First-principles data

formula & symmetry & system & method & cell volume per atom [Å³/atom] & measured \\
\hline
In5AlN3Sb3 & P3m1 & - & PET-OMAD-S (machine-learned potential) & 21.7 & - \\
tetragonal PtO & No. 84 & - & DFT (r2SCAN) & 12.2 & PtO (P42/mmc): volume 12.34 Å³/atom (diffraction) \\
rhombohedral KBiSTe & No. 160 & R3m site ordering, fraction of unlike pairs = 50% & hybrid DFT (HSE06) & 32.2 & - \\
EuSrTi2O6 & I-42m & at 6 GPa & DFT (PBEsol) & 11.3 & - \\
rhombohedral SrPdF$_{6}$ & No. 166 & - & PET-MAD-S 1.6 (machine-learned potential) & 13.1 & - \\
PbFCl-type LaSF & - & - & DFT (PBEsol) & 18.4 & volume 18.96 Å³/atom (diffraction) \\
orthorhombic Ta$_{12}$RhAuSb$_{2}$ & No. 25 & (001)-plane biaxial strain: +1.6% & hybrid DFT (HSE06) & 18.2 & - \\
orthorhombic CaPdSn$_{2}$ & No. 63 & - & DFT (r2SCAN) & 23.3 & - \\
rhombohedral Ge$_{5}$Si$_{2}$ & No. 160 & under 1.5 GPa pressure & SevenNet-l3i5 (machine-learned potential) & 22.2 & - \\
orthorhombic Fe$_{6}$Pt$_{5}$Ni & No. 71 & - & DFT (r2SCAN) & 13.5 & - \\
tetragonal Mg$_{2}$InO$_{4}$ & No. 139 & - & optPBE-vdW & 13.4 & - \\
orthorhombic RuGa$_{2}$ & No. 70 & (001)-plane biaxial strain: -0.5% & SevenNet-l3i5 (machine-learned potential) & 14.4 & - \\